DFT results

[SevenNet-l3i5 (machine-learned potential)] LaGaF6 (lanthanum gallium fluoride) (space group No. 225): incompressibility = 84 GPa
[LDA] CaBi2HfO6 (space group R3) (remark: doubtful: it includes the strain energy of another functional's geometry): ΔEf = -2.54 eV atom⁻¹
[PBEsol] FePbF6 (space group R-3): shear sound speed (polycrystalline) = 2.199 km/s, Debye temperature ΘD from the average sound velocity = 274.6 K
[r2SCAN] Cs3KH3Br (space group No. 47) (remark: doubtful: the cell and its end members may not have kept one structure): formation energy referenced to the Pmmm phases of Cs4H3Br and K4H3Br = 24.60 meV per atom
[LDA] CaTiF6 (space group Fm-3m) (remark: without LO-TO splitting): maximum zone-center phonon frequency (no LO-TO splitting) = 673 cm^-1
[r2SCAN] TaIr3 intermetallic (space group No. 194): crystallographic density Dx = 21.24 g/cm³, nearest-neighbor distance averaged over all atoms = 2.735 Å, a-axis length = 5.540 Å, unit-cell parameter c = 4.456 Å, ⟨dNN⟩ (Ir site, 12-fold coordination) = 2.754 Å; vs experiment: TaIr3 (Pm-3m): density = 20.6 g/cm³ (approximate)
[MACE-MPA-0 (machine-learned potential)] NaAg4Br5 (sodium silver bromide) (space group No. 139), +1.6% (001) biaxial strain: lowest ω_opt(Γ) (< 0 if imaginary) = 18.54 cm^-1
[optB88-vdW] Cs2Ca2Br5Cl (space group No. 38): calculated band gap = 4.56 eV
[LDA] BaCaCu2Zn2 (space group P-3m1): average volume per atom = 21.2 Å³/atom
[PET-MAD-S 1.6 (machine-learned potential)] 8H-silicon carbide: average volume per atom = 10.4 Å³/atom; vs experiment: volume = 10.34 Å³/atom (8-layer polytype, diffraction)
[PET-OMAD-S (machine-learned potential)] Ag2Al2Se3Te (space group No. 5) (remark: without LO-TO splitting): maximum zone-center phonon frequency (no LO-TO splitting) = 345 cm^-1
[PBEsol] B2AsSb (space group No. 115): average volume per atom = 15.7 Å³/atom
[PBEsol] V2ZrTiN4 (vanadium zirconium titanium nitride) (space group No. 65) (remark: not the ground state; doubtful): incompressibility = 302 GPa
[MACE-MPA-0 (machine-learned potential)] ScHfRuPt intermetallic (space group No. 216): longitudinal wave velocity of the polycrystalline aggregate = 4.314 km/s, shear sound speed (polycrystalline) = 1.914 km/s, Debye temperature ΘD from the average sound velocity = 248.8 K
[SCAN] BaSc2Mg intermetallic (space group No. 225): average volume per atom = 29.1 Å³/atom
[r2SCAN] Sc2HfAlC (scandium hafnium aluminum carbide) (space group No. 123): average volume per atom = 17.9 Å³/atom
[PET-OMat-S (machine-learned potential)] Cd2Hg2ZnS5 (space group I-4m2), -0.5% biaxial strain in the (001) plane: average volume per atom = 25.1 Å³/atom
[r2SCAN] Ge3Sn3C2 (space group No. 160) (remark: without LO-TO splitting): maximum zone-center phonon frequency (no LO-TO splitting) = 740 cm^-1
[PBEsol] In6N3PAs2 (space group No. 157), at 2 GPa (remark: without LO-TO splitting): maximum zone-center phonon frequency (no LO-TO splitting) = 501 cm^-1
[PET-OMat-S (machine-learned potential)] BaAu2SiSe2Te2 (space group C2): average volume per atom = 31.6 Å³/atom
[PBEsol] bcc tantalum, under +6.75% shear between [110] and [001]: dimensionless electron–phonon coupling λel-ph = 1.122, electron mean free path (EMFP) at 300 K = 3.159 nm; vs experiment: unstrained Ta (Im-3m): electron–phonon coupling constant = 0.65
[r2SCAN] Co3CdN (cobalt cadmium nitride) (space group No. 221): average volume per atom = 11.2 Å³/atom; vs experiment: volume = 11.34 Å³/atom (diffraction)
[PBEsol] Ba2Ir2CuRhB4 (space group No. 21): incompressibility = 92 GPa
[HSE06+BSE] ZnSc2SnN4 (zinc scandium tin nitride) (space group No. 82): n_BSE(589 nm) = 2.594